First-principles data

With r²SCAN, we obtain for IrPd2 (space group I4/mmm) (at 12 GPa) a unit cell dimension a of 2.718 Å, a lattice parameter c of 11.42 Å, a crystal density of 15.95 g/cm^3, a mean nearest-neighbour (NN) spacing of 2.686 Å, a shortest Ir–X distance (X in the first shell) of 2.686 Å and a first-shell Ir bond distance (max.) of 2.718 Å.

With r²SCAN, we obtain for ZrCo2Ge3 (space group I4/mmm) (-1% isotropic strain within the (001) plane) a unit cell dimension a of 3.876 Å, a lattice parameter c of 23.89 Å, a crystal density of 7.901 g/cm^3, a mean nearest-neighbour (NN) spacing of 2.373 Å, a shortest Co–X distance (X in the first shell) of 2.250 Å and a first-shell Co bond distance (max.) of 2.345 Å.

With r²SCAN, we obtain for D019 Ni3Sn a unit cell dimension a of 5.250 Å, a lattice parameter c of 4.210 Å, a crystal density of 9.741 g/cm^3, a mean nearest-neighbour (NN) spacing of 2.541 Å, a shortest Sn–X distance (X in the first shell) of 2.626 Å and a first-shell Sn bond distance (max.) of 2.633 Å. Experiment gives it a = 5.297 Å (LT, XRD).

With HSE06, we obtain for Zr3TiO8 (space group I-42m) a unit cell dimension a of 5.028 Å, a lattice parameter c of 10.42 Å, a crystal density of 5.664 g/cm^3, a mean nearest-neighbour (NN) spacing of 1.976 Å, a shortest Ti–X distance (X in the first shell) of 1.844 Å and a first-shell Ti bond distance (max.) of 1.844 Å.

With HSE06, we obtain for Fr2AsOF5 (space group I4mm) a unit cell dimension a of 6.450 Å, a lattice parameter c of 9.810 Å, a crystal density of 5.142 g/cm^3, a mean nearest-neighbour (NN) spacing of 2.100 Å, a shortest O–X distance (X in the first shell) of 1.655 Å and a first-shell O bond distance (max.) of 1.655 Å.

With r²SCAN, we obtain for Sc5PSe4 (space group I4/m) a unit cell dimension a of 8.635 Å, a lattice parameter c of 5.427 Å, a crystal density of 4.692 g/cm^3, a mean nearest-neighbour (NN) spacing of 2.621 Å, a shortest Sc–X distance (X in the first shell) of 2.522 Å and a first-shell Sc bond distance (max.) of 2.894 Å.

Calculations on Zr2Sn3Se10 (space group C2/m) with r2SCAN+D3(BJ) yield a unit cell dimension a of 14.05 Å, a cell length b of 3.805 Å, a lattice parameter c of 14.71 Å, a crystal density of 5.617 g/cm^3, a mean nearest-neighbour (NN) spacing of 2.679 Å and a β angle of the conventional unit cell of 92.46 deg.

With r²SCAN, we obtain for La2Ni3 (space group Cmce) (+1% uniaxial strain along [001]) a unit cell dimension a of 4.960 Å, a cell length b of 9.502 Å, a lattice parameter c of 8.040 Å, a crystal density of 7.957 g/cm^3, a mean nearest-neighbour (NN) spacing of 2.653 Å and a shortest Ni–X distance (X in the first shell) of 2.480 Å. As measured, La2Ni3 (Cmce) has a = 5.114, b = 9.732, c = 7.907 Å (diffraction, on the paper's own axes).